We ran DFT (r2SCAN) on Se (P3121, #152) (remark: doubtful: it relaxed to a cell whose proportions differ from the given one's by over 8%) and found that its average electron effective mass is 0.28 m_e.

When Al2 Cu2 Hf1 O8 Sn1 (Imm2, #44) is calculated with SevenNet-l3i5 (machine-learned potential), the average volume per atom is 11.4 Å³/atom.

When Cl1 N1 Zr1 (R-3m, #166) (-4.5% (0001) biaxial strain) is calculated with DFT (r2SCAN), the orientationally averaged effective hole mass (harmonic average) is 0.779 m_e.

When La1 O3 Sc1 (P3m1, #156) is calculated with hybrid DFT (HSE06), the calculated minimum vertical band gap is 5.441 eV. When La1 O3 Sc1 (Pnma) is measured, the band gap is 6.0 eV (onset of optical conductivity).

We ran DFT (LDA) on Al1 Mo1 Ni1 W1 (F-43m, #216) and found that its heat of formation is 0.08 eV/atom.

We ran DFT (PBEsol) on Pd1 Pt1 Si1 (F-43m, #216) (+3% (001) biaxial strain) and found that its average volume per atom is 15.6 Å³/atom.

When Co1 In1 Ni1 (P3m1, #156) is calculated with vdW-DF-cx, the average volume per atom is 14.3 Å³/atom.

When Co2 Ge1 Ru2 Si1 Zn2 (P-4m2, #115) is calculated with DFT (PBEsol), the lattice parameter a is 4.083 Å, the c is 5.782 Å, the crystal density is 9.500 g/cm³, the average nearest-neighbour interatomic distance is 2.493 Å, the minimum first-shell coordination distance d_min of Co is 2.486 Å and the maximum first-shell bond length around cobalt is 2.948 Å.

We ran rVV10 on Al6 As1 N5 (R32, #155) and found that its average electron effective mass is 0.15 m_e.

When Bi1 Fe1 O6 Sc2 (Cm, #8) is calculated with DFT (PBEsol) (remark: doubtful), the orientationally averaged effective hole mass (harmonic average) is 1.704 m_e.

We ran DFT (PBEsol) on Fe2 Te3 (P-31c, #163) (remark: doubtful) and found that its heat of formation is -0.11 eV/atom.

When Al1 Ga2 O6 Sc1 (R3, #146) (-3% (0001) biaxial strain) is calculated with PBEsol0, the calculated minimum vertical band gap is 7.187 eV.

When Ba1 O6 Sr1 Zr2 (Imm2, #44) (constrained to the BaSrTi2O6 lattice) is calculated with DFT (PBEsol), the calculated band gap is 3.78 eV.

We ran DFT (PBE) on I1 Mn2 P1 (Cm, #8) (uniaxially strained by -3% along [100], zero transverse strain) and found that its total magnetic moment per atom is 0.00 μB per atom.

We ran WC on Bi2 Sb1 Se3 (P-3m1, #164) (remark: doubtful: it includes the strain energy of another functional's geometry) and found that its heat of formation is -0.15 eV/atom.

We ran MACE-MPA-0+D3(BJ) (machine-learned potential) on Mg1 O3 Si1 (C2/m, #12) and found that its average volume per atom is 9.2 Å³/atom. Measurements on Mg1 O3 Si1 (Pbca) find a volume of 10.39 Å³/atom (diffraction).

When In2 Te5 (I4/m, #87) (ε_[001] = +0.75%, uniaxial) is calculated with DFT (PBEsol), the total energy per atom referenced to zero strain is 0.288 meV atom⁻¹ and the stress along the uniaxial loading direction (positive for tension) is 0.378 GPa.

When a 2D sheet of S3 Se1 Zr2 (ε_biax = +0.8% in plane) is calculated with LDA+SOC, the E_vac − E_CBM is 6.04 eV.

We ran rev-vdW-DF2 on W3MoO12 (I4mm) (-0.8% uniaxial strain along [001]) and found that its calculated band gap is 0.31 eV.

We ran DFT (PBEsol) on Ge2 O7 Y2 (C2/m, #12) and found that its bulk modulus B0 is 128 GPa.

We ran DFT (r2SCAN) on zincblende AlP (F-43m, #216) and found that its orientationally averaged effective hole mass (harmonic average) is 0.364 m_e.

When Hf1 O8 Sn1 Zr2 (Amm2, #38) is calculated with DFT (PBE), the heat of formation is -2.96 eV/atom.

We ran DFT (r2SCAN) on Si1 Th1 (Pnma, #62) and found that its average volume per atom is 24.4 Å³/atom. Experiment gives it a volume of 24.08 Å³/atom (diffraction).

When Hf1 N2 V1 (Pmmm, #47) (under biaxial strain of -2.25% in the (001) plane, other dimensions fixed) is calculated with DFT (PBE), the total magnetic moment per atom is 0.00 μB per atom.

When trigonal LiNbO3 (ε_[11-20] = +1.6%, uniaxial) is calculated with hybrid DFT (HSE06), the calculated minimum vertical band gap is 4.832 eV. Measurements on unstrained LiNbO3 (R3c) find a smallest direct gap of 4.12 eV (optical absorption).

We ran DFT (r2SCAN) on Li2 Nb1 O6 Ta1 (R-3, #148) and found that its orientationally averaged effective hole mass (harmonic average) is 1.691 m_e.

When Hf1 Te2 (P-3m1, #164) is calculated with DFT (LDA), the D(E) averaged from about 0.2 eV below to about 0.2 eV above EF is 0.303 states/eV per atom and the average vF is 5.135 10⁵ m/s.

When Bi2Sb2Se3Te3 (R3m) (-1% uniaxial strain along [1-100]) is calculated with PBE+D3, the calculated minimum vertical band gap is 0.228 eV.

When a 2D sheet of Te2 W1 is calculated with DFT (PBE), the E_vac − E_VBM is 4.70 eV.

We ran DFT (PBE) on Co4 Si7 Ta4 (I4/mmm, #139) and found that its total magnetic moment per atom is 0.00 μB per atom.

We ran DFT (r2SCAN) on Ge2 Sb2 Te5 (Cm, #8) and found that its average volume per atom is 31.8 Å³/atom.

When InN (F-43m) is calculated with hybrid DFT (HSE06), the calculated band gap is 0.52 eV. Measurements on InN (F-43m) find a band gap of 0.61 eV (zincblende, direct).